DFT results

compound & space group & system & experimental value & method & remark & result \\
\hline
AuGaSSe & R3m & - & - & r²SCAN+D3(BJ) & - & crystal density 6.640 g/cc; mean NN distance 2.422 angstrom; cell length a 3.945 angstrom; lattice parameter c 42.05 angstrom; Au-site bond length averaged over the 4 nearest neighbours 2.409 angstrom \\
Ag2CdSnSTe3 & Cm & -3% uniaxial strain along [010] & - & PET-OMat-S (machine-learned potential) & without LO-TO splitting & highest-frequency Γ mode without LO–TO splitting 271 cm^-1 \\
CsLiSnBr₄Cl₂ & C2 & -2% biaxial strain in the (001) plane & - & PET-MAD-S 1.6 (machine-learned potential) & without LO-TO splitting & highest-frequency Γ mode without LO–TO splitting 298 cm^-1 \\
Al₃Ga₂NPAs₃ & Cm & - & - & DFT-r2SCAN & - & crystal density 4.166 g/cc; mean NN distance 2.224 angstrom; cell length a 12.61 angstrom; length of lattice vector b 3.834 angstrom; lattice parameter c 9.349 angstrom; interaxial angle β in the conventional cell 120.2 ° \\
K₂NaLiSSe & Pmm2 & - & - & PET-MAD-S 1.6+D3(BJ) (machine-learned potential) & - & lowest Γ-point phonon frequency excluding acoustic modes (imaginary reported as negative) 85.19 cm^-1 \\
Ga₂Al₄PNAs₄ & Cm & +1.5% shear strain between [001] and [010] & - & PET-MAD-S 1.6 (machine-learned potential) & - & elastic strain energy 0.715 meV/atom; shear component of the stress tensor 0.780 GPa \\
CaMgGa₃ & I-4m2 & - & - & DFT-PBEsol & - & density of electronic states g(E) within roughly 0.2 eV on either side of the Fermi level 0.241 states/eV per atom; Voigt–Reuss–Hill shear modulus 38.11 GPa; E_Hill 92.49 GPa; C11 93.80 GPa; C12 39.43 GPa; C13 24.09 GPa \\
inverse Heusler Co₂NiGa & - & - & - & HSEsol & - & calculated band gap 0.00 eV \\
TiPtHg & P4/nmm & - & - & r²SCAN+SOC & - & formation energy per atom -0.53 eV/atom \\
Pb₅SnS₂Te₄ & Pm & -1.2% biaxial strain in the (100) plane & - & DFT (LDA) & - & calculated band gap 0.28 eV \\
AlB2-type yttrium diboride & - & - & - & RPA@r²SCAN & - & formation energy per atom -0.65 eV/atom \\
Ta₃TiW₂C₃ & P3m1 & - & - & DFT-r2SCAN & - & density of electronic states g(E) within roughly 0.2 eV on either side of the Fermi level 0.439 states/eV per atom \\
Pd₃Au & I4/mmm & -0.75% biaxial strain in the (100) plane & - & r²SCAN+D3(BJ) & - & volume per atom 15.2 Å³/atom \\
Mg3BN3 & P4/mmm & +1.6% biaxial strain in the (001) plane & - & DFT-PBEsol & - & elastic strain energy 4.427 meV/atom; mean in-plane stress σ∥ (positive = tensile) 4.090 GPa \\
Li₂Hg₂PSb & R3m & - & - & HISS+SOC & - & volume per atom 21.4 Å³/atom \\
MoPdNi₂Ge₂ & P4mm & -1.5% uniaxial strain along [001], other dimensions held & - & DFT-HSE06 & - & calculated band gap 0.00 eV \\
YSc₃As₃S & Amm2 & - & - & DFT-r2SCAN & - & density of electronic states g(E) within roughly 0.4 eV on either side of the Fermi level 0.248 states/eV per atom; ω_max(Γ) of the simulation cell 281.8 cm^-1; ΔE_mix vs. Cmmm Sc₄As₃S and Cmmm Y₄As₃S 13.06 meV/atom \\
Ce₃CoSn & Pm-3m & - & - & PET-OMat-S (machine-learned potential) & - & Voigt–Reuss–Hill shear modulus 18.27 GPa; E_Hill 49.49 GPa; C11 72.22 GPa; C12 49.08 GPa; C44 24.81 GPa; polycrystalline Poisson's ratio ν (Hill average) 0.355 \\
BaFCl & P4/nmm & - & volume 23.56 Å³/atom (diffraction) & DFT-HSE06 & - & volume per atom 23.6 Å³/atom \\
Cd₂Ge₂AsP₃ & C2 & +1% uniaxial strain along [100] & - & DFT-r2SCAN & without LO-TO splitting & highest-frequency Γ mode without LO–TO splitting 370 cm^-1 \\
ZnCd4SSeTe3 & Cm & - & - & DFT-PBEsol & - & formation energy per atom -0.45 eV/atom \\
B3As2Sb & I-4m2 & - & - & PBEsol+D3 & - & calculated lowest direct bandgap 0.991 eV \\
MgNiO2 & Pmmm & -4.5% uniaxial strain along [001] & - & DFT-HSE06 & - & maximum distance from Mg to its first-shell neighbors 2.117 angstrom; average transverse strain 1.172 % \\
Ti2RhAl3 & P3m1 & - & - & DFT-r2SCAN & - & formation energy per atom -0.34 eV/atom \\